First-principles data

crystal & symmetry & system & functional & cell volume per atom [Å³/atom] & experiment \\
\hline
CsVTeSe$_2$ & P-1 & - & MACE-MPA-0 (machine-learned potential) & 35.6 & - \\
CsCl-type RhIn & Pm-3m & -3% (001) biaxial strain & BEEF-vdW & 17.2 & unstrained RhIn (Pm-3m): volume 16.32 Å³/atom (diffraction) \\
AlP & P-6m2 & - & BLYP & 18.3 & - \\
wurtzite BeO & P63mc & - & PBEsol & 6.9 & volume 6.90 Å³/atom (diffraction) \\
EuNiZnAl2 & Fmm2 & - & PBEsol & 17.8 & - \\
Sn$_2$Si$_3$Ge$_5$ & R3m & - & rev-vdW-DF2 & 24.9 & - \\
MgCd$_2$Zn$_4$O$_7$ & Cm & +0.5% (001) biaxial strain & HSE06 & 10.7 & - \\
ZnAg & P4/nmm & - & PET-MAD-S 1.6 (machine-learned potential) & 15.7 & ZnAg (Pm-3m): volume 15.72 Å³/atom (diffraction) \\
SiSn & P6$_3$mc & at a pressure of 1 GPa & LAK & 28.0 & - \\
Hf$_4$RhGa & P4/mmm & - & r2SCAN & 19.1 & - \\
SrCa3Sb8 & Cm & - & PBEsol & 28.0 & - \\
ZnInNO & Pmc2$_1$ & - & SevenNet-l3i5 (machine-learned potential) & 14.3 & - \\
Ba$_2$ZrSnO$_6$ & P4/mmm & - & HSE06 & 14.4 & - \\
MgHfN$_2$ & R-3m & - & PBEsol & 11.0 & - \\
Hf$_2$Co & I4/mcm & - & CHGNet 0.3.0 (machine-learned potential) & 17.9 & - \\
HfZrTiS₆ & Cm, No. 8 & ε_[010] = +1.2%, uniaxial & PET-OMAD-S+D3(BJ) (machine-learned potential) & 19.4 & - \\
Ti5Si & R32 & - & SevenNet-0 (machine-learned potential) & 16.3 & - \\
SnGeSi & C2/m & -0.8% (100) biaxial strain & LDA & 24.0 & - \\
Si$_6$CSn$_5$ & C2 & - & r2SCAN & 23.4 & - \\
9R-ZnS & - & - & Stillinger-Weber (force field) & 19.8 & ZnS (8-layer polytype, P63mc): volume 19.71 Å³/atom (diffraction) \\
SrPt$_3$Si$_2$ & P6/mmm & - & optB88-vdW & 18.2 & - \\
hexagonal InN & - & -4.5% (10-10) biaxial strain & GFN1-xTB (tight binding) & 16.6 & unstrained InN (P63mc): volume 15.39 Å³/atom (diffraction) \\
Mg6Cu2AuBi3 & Immm & - & PET-MAD-S 1.6 (machine-learned potential) & 22.1 & - \\
Hf2LiIn & P4/mmm & - & HISS & 19.7 & - \\